DFT-PBEsol run on ordered Sc4As0.5P0.5Bi3 (space group Immm), -0.5% biaxial strain parallel to (100) finished: volume = 24.2 Å³ per atom
PET-MAD-S 1.6 (machine-learned potential) run on ScSiGeTaO8 (space group I-4m2), +0.8% biaxial strain in the (001) plane finished: volume = 10.9 Å³ per atom
r2SCAN+rVV10 run on Cu3K2RbP2 (space group R-3m), +0.75% [11-20] uniaxial strain finished: volume = 23.1 Å³ per atom
DFT-PBEsol run on InAu4Ba2Si3 (space group P-4m2) finished: volume = 21.8 Å³ per atom
DFT (LDA) run on Na3Al3Ga2N6 (space group P-6) finished: volume = 11.9 Å³ per atom
DFT-PBEsol run on Al5InP6 (space group C222), -0.75% biaxial strain parallel to (001) finished: volume = 21.0 Å³ per atom
DFT (r2SCAN) run on BiRhBaO6 (space group P-31c) finished: volume = 16.2 Å³ per atom
DFT (r2SCAN) run on ordered In0.8Ga0.2As0.2Sb0.8 (space group Imm2), -0.8% biaxial strain parallel to (001) finished: volume = 32.3 Å³ per atom
DFT-PBEsol run on La4Ir3Zn (space group Pmm2), +3% uniaxial strain along [100] finished: volume = 23.9 Å³ per atom
hybrid DFT (HSE06) run on HgTlF3 (space group Pm-3m) (remark: doubtful: two programs disagree under PBEsol) finished: volume = 19.1 Å³ per atom
Stillinger-Weber (force field) run on Zn6SSe2Te3 (space group Pm) finished: volume = 25.1 Å³ per atom
hybrid DFT (HSE06) run on cubic double perovskite TaScBa2O6 finished: volume = 13.9 Å³ per atom
DFT-PBEsol run on ordered In0.5Ga0.5P0.5Sb0.5 (space group R3m), +3% [11-20] uniaxial strain finished: volume = 27.4 Å³ per atom
MACE-MPA-0+D3(BJ) (machine-learned potential) run on C7H10O5 (space group P1) finished: volume = 9.4 Å³ per atom [experiment: volume = 8.71 Å³/atom (100 K, diffraction)]
DFT (r2SCAN) run on SnPtLa (space group F-43m) finished: volume = 27.0 Å³ per atom [experiment: SnPtLa (Pnma): volume = 23.63 Å³/atom (diffraction)]
r2SCAN+SOC run on InV5 (space group Cmmm) finished: volume = 14.5 Å³ per atom